SnSi₅ [C222, #21], lattice fixed to that of GeSi₅ / PBEsol0 / theoretical E_gap: 1.26 eV
C₄H₆N₂Te₃ [P2₁/c, #14] / HSE06+D3 / theoretical E_gap: 2.24 eV
PbGe₇ [P4̄m2, #115] / hybrid DFT (HSE06) / theoretical E_gap: 0.00 eV
CuV2Si2 [P4/mbm] / DFT (r2SCAN) / theoretical E_gap: 0.00 eV
Cu2ZnGeTe4 [I-42m], +3.38% shear strain between [001] and [100] / hybrid DFT (HSE06) / theoretical E_gap: 0.29 eV
Ba2YNbO6 [Fm-3m], +1% uniaxial strain along [111], other dimensions held / HSE06@PBE / theoretical E_gap: 4.87 eV; vs expt.: unstrained Ba2YNbO6 (Fm-3m): band gap 3.8 eV (powder, diffuse reflectance)
Ti₂WMoS₈ [Imm2, #44] / rev-vdW-DF2 / theoretical E_gap: 0.00 eV
α-NbO₂, (001) in-plane biaxial strain of +0.5% / hybrid DFT (HSE06) / theoretical E_gap: 1.41 eV; vs expt.: unstrained NbO2 (I41/a): band gap 0.88 eV
Cd₈SeS₃Te₄ [Pm, #6], at a pressure of 4 GPa / hybrid DFT (HSE06) / theoretical E_gap: 0.94 eV
NbTa₅Mo₆ [Immm, #71], [001]–[010] shear strain: +5.4% / HSE12s / theoretical E_gap: 0.00 eV
MgCd₂Hg₂Se₅ [I4̄m2, #119], ε_biax = +1.6% in the (001) plane, all other strains zero / hybrid DFT (HSE06) / theoretical E_gap: 0.91 eV
In₂O₂Te [I4/mmm, #139], lattice fixed to that of Bi₂O₂Te / HSE12 / theoretical E_gap: 0.00 eV
Al₂Ti₂O₇ [C2/m, #12] / DD-r2SCANH / theoretical E_gap: 5.66 eV
La₂RhCuB₂N₂ [P4̄m2, #115] / DFT-PBEsol / theoretical E_gap: 0.00 eV
GeI₃ [R3̄, #148], lattice fixed to that of GeBr₃ / DFT (LDA) / theoretical E_gap: 1.52 eV
wurtz-kesterite Ag₂ZnSiS₄ / hybrid DFT (HSE06) / theoretical E_gap: 3.00 eV; vs expt.: optical gap 3.28 eV
Lu2AsO2 [I4/mmm] / hybrid DFT (HSE06) / theoretical E_gap: 0.00 eV
MoCl₆ [P3̄1m, #162], at a pressure of 2 GPa / RS-DDH / theoretical E_gap: 1.80 eV
BaSrZrTiO6 [F-43m], +3% uniaxial strain along [001] / rev-vdW-DF2 / theoretical E_gap: 2.20 eV
Li₂AgF₃ [P3̄m1, #164], at a pressure of 1.5 GPa / hybrid DFT (HSE06) / theoretical E_gap: 3.93 eV
LiCdInTe₂Se [Cm, #8] / evGW@r2SCAN / theoretical E_gap: 2.40 eV
Ba₂CoB₂O₆ [R3̄m, #166], (0001) in-plane biaxial strain of +2.4% / PBEsol+DMFT / theoretical E_gap: 4.99 eV
ScZnGaO₄ [R3m, #160], (0001) in-plane biaxial strain of -1.2% / DFT (r2SCAN) / theoretical E_gap: 2.86 eV
Ba₂Lu₂Se₅ [Ima2, #46] / AK13 / theoretical E_gap: 2.70 eV
CrMo₇ [P4/mmm, #123] / rVV10 / theoretical E_gap: 0.00 eV
CS₂ [P4₂/mnm, #136], at a pressure of 3 GPa / DFT (LDA) / theoretical E_gap: 1.59 eV
La₇YO₁₂ [Pm, #6] / hybrid DFT (HSE06) / theoretical E_gap: 3.76 eV
C₂₀H₁₄S₂ [P2₁/c, #14], at a pressure of 4 GPa / HSE06+D3 / theoretical E_gap: 1.38 eV
HfRhIn₅ [P4/mmm, #123], at a pressure of 2 GPa / DFT (r2SCAN) / theoretical E_gap: 0.00 eV
Cd₃Sn₂Se₂Te₃ [C2/m, #12] / DFT (r2SCAN) / theoretical E_gap: 0.00 eV
C₃H₆O [P2₁/c, #14], at a pressure of 6 GPa / PBE0-1/3 / theoretical E_gap: 6.85 eV
SnReS4 [C2/m], at 4 GPa / rVV10 / theoretical E_gap: 0.00 eV